Sc2S3 (Fddd) by DFT-HSE06 → computed widest DOS gap near the Fermi level E_F 1.997 eV, computed gap between the highest occupied and lowest unoccupied levels 1.997 eV; vs experiment: band gap 2.78 eV
InAl3P4 (R3m), Tl substituting for In, 1 in 4 by DFT-HSE06 → computed widest DOS gap near the Fermi level E_F 1.723 eV, computed gap between the highest occupied and lowest unoccupied levels 1.723 eV
MgFr2S2 (Ibam), Te substituting for S (Te_S), 1-in-12 replacement by DD-r²SCANH → computed widest DOS gap near the Fermi level E_F 4.082 eV, computed gap between the highest occupied and lowest unoccupied levels 4.082 eV
stannite Cu2CdSnSe4 (I-42m) by HISS (remark: doubtful) → computed widest DOS gap near the Fermi level E_F 1.001 eV; vs experiment: band gap 0.94 eV (stannite, direct)
HHgOF (P212121) by DD-RSH-CAM → computed widest DOS gap near the Fermi level E_F 4.506 eV, computed gap between the highest occupied and lowest unoccupied levels 4.506 eV
Ge5Si11 (Cm) by DFT-HSE06 → computed widest DOS gap near the Fermi level E_F 1.116 eV, computed gap between the highest occupied and lowest unoccupied levels 1.116 eV
Cu2GaAlSe4 (I-42m), Sn substituting for Al, 1 in 5 by PBEsol+D3(BJ) (remark: doubtful: the moment doesn't fit the electron count, so bands are partly filled on this k-mesh) → computed widest DOS gap near the Fermi level E_F 0.321 eV, computed gap between the highest occupied and lowest unoccupied levels 0.000 eV; vs experiment: undoped CuAl0.5Ga0.5Se2 (alloy): band gap 2.21 eV (single crystal, 10 K, from A exciton series, wavelength-modulated reflectivity)
ReI3 (P21/m), W substituting for Re (W_Re) (7-fold site), 1-in-6 replacement by DFT-HSE06 (remark: doubtful) → computed widest DOS gap near the Fermi level E_F 0.764 eV
orthorhombic BaSi2, Ti substituting for Ba (Ti_Ba) (9-fold site), 1-in-8 replacement by r²SCAN+D3(BJ) → computed widest DOS gap near the Fermi level E_F 0.376 eV, computed gap between the highest occupied and lowest unoccupied levels 0.376 eV; vs experiment: undoped BaSi2 (Pnma): band gap 1.3 eV
InGa3PSb3 (R3m) by DFT-HSE06 → computed widest DOS gap near the Fermi level E_F 0.472 eV, computed gap between the highest occupied and lowest unoccupied levels 0.472 eV
hexagonal InGaO3 (P63/mmc) by PBEsol+D3(BJ) → computed widest DOS gap near the Fermi level E_F 1.528 eV, computed gap between the highest occupied and lowest unoccupied levels 1.528 eV; vs experiment: InGaO3 (β-Ga2O3 type, C2/m): band gap 3.3 eV (approximate)
GaIn7As8 (P2), Ge substituting for As (Ge_As) (site 4 of 4), 1-in-16 replacement by DFT-HSE06 → computed widest DOS gap near the Fermi level E_F 0.327 eV, computed gap between the highest occupied and lowest unoccupied levels 0.000 eV
baddeleyite-type TiO2 (P21/c), Ge substituting for O (3-fold site), 6.25% Ge by DSH → computed widest DOS gap near the Fermi level E_F 2.084 eV, computed gap between the highest occupied and lowest unoccupied levels 1.112 eV, total magnetization of the cell 2 μB, largest on-site spin moment 0.716 μB; vs experiment: undoped TiO2 (phase not stated): band gap 3.0 eV (298 K)
Ti2Ni2GeSi (R3m), Pt substituting for Ni (next to 1 Ge, 3 Si and 4 Ti), 1 in 8 by DFT-HSE06 → computed widest DOS gap near the Fermi level E_F 0.746 eV, computed gap between the highest occupied and lowest unoccupied levels 0.746 eV
Sr4FeSbO8 (Cmmm), neutral O vacancy (next to 1 Fe), 28-atom cell by HSE12 (remark: not the ground state; doubtful) → computed widest DOS gap near the Fermi level E_F 1.388 eV
InNiZrLi (F-43m), Pt substituting for Ni (Pt_Ni), 1-in-8 replacement by optB86b-vdW → computed widest DOS gap near the Fermi level E_F 0.575 eV, computed gap between the highest occupied and lowest unoccupied levels 0.575 eV
skippenite (Bi2Se2Te) (R-3m) by HSE06+D3(BJ) → computed widest DOS gap near the Fermi level E_F 1.139 eV, computed gap between the highest occupied and lowest unoccupied levels 1.139 eV; vs experiment: Bi2Se2Te (alloy, R-3m): band gap 0.25 eV (ARPES at 10-80 K)
PdCs2Cl4 (P4/mmm), Rb substituting for Cs (Rb_Cs), 12.5% Rb-doped by r²SCANh → computed widest DOS gap near the Fermi level E_F 2.953 eV, computed gap between the highest occupied and lowest unoccupied levels 2.953 eV
La4N2Se3 (C2/c), Ge substituting for N, 12.5% Ge by DD-RSH-CAM (remark: doubtful) → computed widest DOS gap near the Fermi level E_F 1.160 eV
HBiSe2O6 (Cmc21), Mg substituting for Bi (Mg_Bi), 1-in-4 replacement by HSE06+D3(BJ) → computed widest DOS gap near the Fermi level E_F 3.635 eV, computed gap between the highest occupied and lowest unoccupied levels 1.170 eV, total magnetization of the cell 1 μB, largest on-site spin moment 0.203 μB
ThSrBr6, I substituting for Br (I_Br) (next to 2 Th) in a sheet, 1-in-24 replacement by HISS → computed widest DOS gap near the Fermi level E_F 4.095 eV, computed gap between the highest occupied and lowest unoccupied levels 4.095 eV
Zn4SSe3 (P3m1) by HSEsol → computed widest DOS gap near the Fermi level E_F 2.400 eV, computed gap between the highest occupied and lowest unoccupied levels 2.400 eV
MnZn2WO6 (R3), neutral Mn-on-Zn antisite (6-fold site), 40-atom cell by DFT-HSE06 (remark: not the ground state) → computed widest DOS gap near the Fermi level E_F 2.944 eV, computed gap between the highest occupied and lowest unoccupied levels 2.944 eV, total magnetization of the cell 25 μB, largest on-site spin moment 4.368 μB
MgNa2H4Se2O10 (P-1), Ca substituting for Na (Ca_Na), 1-in-4 replacement by DD-RSH-CAM (remark: doubtful) → computed widest DOS gap near the Fermi level E_F 5.077 eV
MgSrCs2Br6 (Fm-3m), La substituting for Sr (La_Sr), 14.3% La-doped by DD-r²SCANH → computed widest DOS gap near the Fermi level E_F 4.867 eV, computed gap between the highest occupied and lowest unoccupied levels 2.149 eV, total magnetization of the cell 1 μB, largest on-site spin moment 0.498 μB
PtSn3S4Se4 (P3m1), Sb substituting for Sn (Sb_Sn) (site 1 of 3), 1-in-9 replacement by r²SCAN+rVV10 → computed widest DOS gap near the Fermi level E_F 0.357 eV, computed gap between the highest occupied and lowest unoccupied levels 0.000 eV
trigonal silver fulminate (AgNCO), Ge substituting for C (Ge_C), 1-in-6 replacement by GAM → computed widest DOS gap near the Fermi level E_F 1.543 eV, computed gap between the highest occupied and lowest unoccupied levels 1.543 eV
RuLaBa2O6 (R-3), Se substituting for Ru (Se_Ru), 1-in-4 replacement by r²SCAN+rVV10 (remark: not the ground state; doubtful) → computed widest DOS gap near the Fermi level E_F 0.778 eV
B5P2As2Sb (R3m), Bi substituting for As (Bi_As) (site 2 of 2), 1-in-6 replacement by DFT-HSE06 → computed widest DOS gap near the Fermi level E_F 1.026 eV, computed gap between the highest occupied and lowest unoccupied levels 1.026 eV
α-V2O5 (Pmmn), Br substituting for O (1-fold site), 1 in 20 by DFT-HSE06 → computed widest DOS gap near the Fermi level E_F 1.359 eV, computed gap between the highest occupied and lowest unoccupied levels 0.989 eV, total magnetization of the cell 1 μB, largest on-site spin moment 0.862 μB; vs experiment: undoped V2O5 (layered bulk V2O5, Pmmn): optical gap 2.35 eV (optical measurement from earlier literature)
Pb6S2Se3Te (P3m1) by DFT (LDA) → computed widest DOS gap near the Fermi level E_F 0.332 eV, computed gap between the highest occupied and lowest unoccupied levels 0.332 eV
AuCsTe (Pmma), neutral Au-on-Cs antisite defect (Au_Cs), 24 atoms per supercell by GW (G0W0 from r²SCAN) → computed widest DOS gap near the Fermi level E_F 2.418 eV, computed gap between the highest occupied and lowest unoccupied levels 2.418 eV